First-principles data

compound  symmetry  system  theory  result  experiment
BaRh2B2  I4/mmm  -  phonons alone in PBEsol, at 300 K  electron mean free path at 300 K 12.8 nm  -
LiH  P6_3/mmc  temperature: 600, bands: hse06, doping: 20  Boltzmann transport at a constant relaxation time (r²SCAN's bands fitted to HSE06's, with spin-orbit coupling)  thermopower at 600 K for electron doping of 10²⁰ cm⁻³ within the constant scattering time approximation -230 μV K⁻¹; inertial (conductivity) effective mass at 600 K with 10²⁰ electrons/cm³ 0.59 mₑ; complexity factor (n-type, 10²⁰ carriers/cm³, 600 K) 3.4; doping-optimized n-type power factor at 600 K for a 10 fs scattering time 31.1 μW/(cm K²); (S²σ)_max for electron doping along the highest-PF axis (CRTA, τ = 10 fs, T = 600 K) 36.2 μW/(cm K²); n-type power factor anisotropy at 600 K (best-axis peak over worst-axis value at the same doping) 1.7  -
Rb2Bi2O5  Pbam  -  r2SCAN  theoretical band gap E_g 0.00 eV  -
CoMnN2  R-3m  -  r2SCAN  net spin moment 0.00 μB/atom  -
Na2PdZnH6  Fm-3m  -  isotropic Eliashberg theory in r²SCAN  T_c (iso. Eliashberg, r2SCAN) 7.6 K  -
NaClO2  C2/c  -  HSE06, on the structure from r²SCAN, of the electrons alone, at long wavelengths  Δn (HSE06) 0.247; refractive index from the HSE06 hybrid functional 1.561  -
NaSH·H2O  Cc  -  r2SCAN  ΔE_f -0.93 eV atom⁻¹  -
Pd2GaAl  Fm-3m  -  PBEsol  volume 14.2 Å^3/atom  -
PbBi2S4  R-3m  -  r2SCAN  ion-clamped dielectric constant 10.96; lowest optical phonon frequency 29 1/cm; maximum zone-center phonon frequency with LO-TO splitting 256 1/cm  -
CsLa(SO4)2  P21/c  -  r2SCAN  volume 15.8 Å^3/atom  volume 15.53 Å³/atom (diffraction)
K2NbVO6  Amm2  -  r2SCAN  volume 12.8 Å^3/atom  -
TlGaS2  I4/mcm  -  a calculation of effective masses (r²SCAN on HSE06's structure, without spin-orbit coupling)  hole effective mass in the lightest direction 0.57 mₑ; largest principal effective mass of holes 7.53 mₑ; VB1–VB2 splitting at the VBM 0.70 eV; minimum CB to CB+1 separation ΔE_min around the CBM 2.49 eV; smallest separation ΔE_min to the next band for near-edge hole states 0.62 eV  -